Computed values

formula & space group & system & method & remark & result & measured \\
\hline
MnIr$_3$Pd & Imm2 & - & PBEsol & not the ground state & density 18.05 g/cm³; mean distance to the nearest neighbour 2.617 Å; lattice constant a 2.683 Å; lattice constant b 3.742 Å; lattice constant c 13.52 Å; mean distance from the Ir site to its 12 nearest neighbours 2.679 Å & - \\
CoNi$_3$ & P$\bar{6}$m2 & - & N12 & - & net moment 0.83 μB/atom & Co0.25Ni0.75 (alloy, Fm-3m): saturation moment per atom = 0.89 μB \\
OsGa$_2$ & Fddd & - & r2SCAN & - & calculated band gap 0.90 eV & - \\
Li2ZnGeS4 & I-42m, No. 121 & - & PBEsol & - & calculated smallest direct gap 2.143 eV & Li2ZnGeS4 (β, monoclinic, Pc): band gap = 3.49 eV \\
BaCa$_3$Se$_4$ & Imma & - & PBEsol+D3 & doubtful: it includes the strain energy of another functional's geometry & energy relative to the P4/mmm order -5.103 meV/atom & - \\
Ni$_8$PdAuSn$_2$ & P$\bar{1}$ & at 5 GPa & PBEsol & - & density of states within about 0.4 eV of the Fermi level 1.251 states/eV per atom & - \\
Ta$_5$C$_6$ & Cmmm & in the unit cell of Ta$_5$B$_6$ & BLYP & - & density of states within about 0.4 eV of the Fermi level 0.348 states/eV per atom & - \\
Zr$_4$C$_2$NO & R$\bar{3}$m & - & LDA & - & density of states within about 0.2 eV of the Fermi level 0.340 states/eV per atom & - \\
YInIr$_2$O$_7$ & Imma & - & BLYP & - & density of states within about 0.4 eV of the Fermi level 0.460 states/eV per atom & - \\
Ni3AlAg2Cu9 & Cm & - & EAM (force field) & - & volume 12.9 Å³/atom & - \\
WSe2 & P-6m2 & at 1.5 GPa & LDA & - & calculated smallest direct gap 1.519 eV & WSe2 (P63/mmc) at ambient pressure: smallest direct gap = 1.62 eV (300 K, piezoreflectance) \\
Mg$_2$ZrTiO$_6$ & R3 & ε$_{biax}$ = -1.2% in the (11$\bar{2}$0) plane & r2SCAN & doubtful & hole mass (harmonic mean over directions) 2.688 m_e & - \\
Pt$_5$PbGe & P4/mmm & - & PBEsol & - & bulk modulus 204 GPa & - \\
selenium hexafluoride & Im$\bar{3}$m & at 6 GPa & rev-vdW-DF2 & - & volume 12.9 Å³/atom & - \\
LuFeSi & Pnma & - & r2SCAN & - & density 9.217 g/cm³; mean distance to the nearest neighbour 2.481 Å; lattice constant a 6.710 Å; lattice constant b 4.107 Å; lattice constant c 6.770 Å; mean distance from the Lu site to its 16 nearest neighbours 3.047 Å & - \\
KAg$_3$HfTe$_4$ & P$\bar{4}$3m & - & r2SCAN & - & volume 35.5 Å³/atom & - \\
CoRu$_5$Sn$_6$ & C2/m & +2.4% biaxial strain parallel to (001), zero out-of-plane strain & LDA & - & net moment 0.16 μB/atom & - \\
CoAg & R$\bar{3}$m & nonmagnetic calculation & mBEEF & doubtful: it includes the strain energy of another functional's geometry & energy relative to the ferromagnetic start 798.2 meV per Co atom & - \\
Sc2AuGa3 & P3m1 & - & LDA & - & density of states within about 0.2 eV of the Fermi level 0.284 states/eV per atom & - \\
PbIn$_2$O$_4$ & Fd$\bar{3}$m & - & HSE06 & - & bulk modulus 132 GPa & - \\
Al$_3$Te$_2$Se$_2$ & C2/m & ε$_{biax}$ = +0.75% in the (100) plane & r2SCAN & - & density of states within about 0.2 eV of the Fermi level 0.217 states/eV per atom; energy relative to the unstrained cell 0.911 meV/atom; mean in-plane stress, positive in tension 0.799 GPa & - \\
C$_2$H$_9$N$_5$O$_7$ & P$\bar{1}$ & - & HSE06+D3(BJ) & - & calculated band gap 2.99 eV & - \\
phosphorus trifluoride & P6$_3$ & at 2 GPa & r²SCAN+D3(BJ) & - & volume 14.0 Å³/atom & - \\
Sr2CaAsPO8 & R3m & - & r2SCAN & - & lattice constant a 5.463 Å; lattice constant c 19.70 Å; density 4.396 g/cm³; mean distance to the nearest neighbour 1.796 Å & - \\
TlGaSSe & P3m1 & [1$\bar{1}$00] axis strained uniaxially by +1.5% & rev-vdW-DF2 & - & volume 26.1 Å³/atom & - \\
C$_{28}$H$_{15}$N$_5$ & P$\bar{1}$ & at 1 GPa & LDA & - & volume 9.0 Å³/atom & C28H15N5 (P-1) at ambient pressure: volume = 10.91 Å³/atom (293 K, diffraction) \\
Ni$_3$Co$_3$Ga$_2$ & Pmmm & +3.6% biaxial strain parallel to (001), zero out-of-plane strain & TASK & - & net moment 0.75 μB/atom & - \\
Ni$_8$Zn & I4/mmm & [110] axis strained uniaxially by -2% & HSE06 & - & net moment 0.60 μB/atom & - \\
Hf2CuCo3 & P63/mmc & - & r2SCAN & - & energy of formation -0.24 eV/atom & - \\
InTe2 & P-3m1 & -1% biaxial strain in the (10-10) plane & MACE-MPA-0 (machine-learned potential) & doubtful: this method may have relaxed the cell to another structure than the given one & volume 31.5 Å³/atom & - \\
Au$_2$CdGeSe$_2$Te$_2$ & Fmm2 & - & AM05 & - & density of states within about 0.2 eV of the Fermi level 0.124 states/eV per atom & - \\
Na$_2$SnBrI$_3$ & I4mm & at 3 GPa & r2SCAN & doubtful: the k-mesh, or the interpolation on it, may be too coarse & mean electron mass 0.10 m_e & - \\